Simulation summary

With PET-MAD-S 1.6+D3(BJ) (machine-learned potential), we obtain for zinc blende InSb a κl,avg (300 K) of 16.89 W m-1 K-1 and a κl,avg (300 K, no isotope scattering) of 17.00 W m-1 K-1. When it is measured, the thermal conductivity is 16.5 W/(m K) (300 K). With PET-OMat-S (machine-learned potential), we obtain for Mg2ZnO3 (space group Immm, orthorhombic) (at 2 GPa) a κl,avg (300 K) of 14.41 W m-1 K-1 and a κl,avg (300 K, no isotope scattering) of 14.73 W m-1 K-1. Calculations on B3 BeS with PBEsol yield a κl,avg (300 K) of 180.6 W m-1 K-1 and a κl,avg (300 K, no isotope scattering) of 199.6 W m-1 K-1. Calculations on 2H delafossite AgAlO2 (+1% biaxial strain in the (0001) plane) with PET-OMAD-S (machine-learned potential) yield a κl,avg (300 K) of 34.03 W m-1 K-1, an in-plane (⊥ c) lattice thermal conductivity at 300 K of 36.07 W m-1 K-1, a c-axis κ_lat at 300 K of 29.97 W m-1 K-1 and a κl,avg (300 K, no isotope scattering) of 34.41 W m-1 K-1.